Computed values

We ran HSE on orthorhombic CuGeO3 and found that its computed E_g is 3.9 eV. When it is measured, the band gap is 3.5 eV (orthorhombic chain germanate, optical absorption). When KHgRu2O8 [P-1] is calculated with HSE, the computed E_g is 0.4 eV. When trigonal K3CaNi2F9 [No. 164] is calculated with HSE, the computed E_g is 6.5 eV. When monoclinic SrSc2O4 [No. 15] is calculated with HSE, the computed E_g is 5.8 eV. We ran r²SCAN on orthorhombic BaPd5Si2 [No. 71] and found that its computed E_g is 0.0 eV. We ran HSE on monoclinic C14H10O6U [No. 12] and found that its computed E_g is 3.1 eV. When orthorhombic VO2 [No. 44] is calculated with HSE, the computed E_g is 1.7 eV. As measured, VO2 (P21/c) has a band gap of 0.6 eV (298 K). When monoclinic Sr3Mg7Pt4 [No. 12] is calculated with r²SCAN, the computed E_g is 0.0 eV.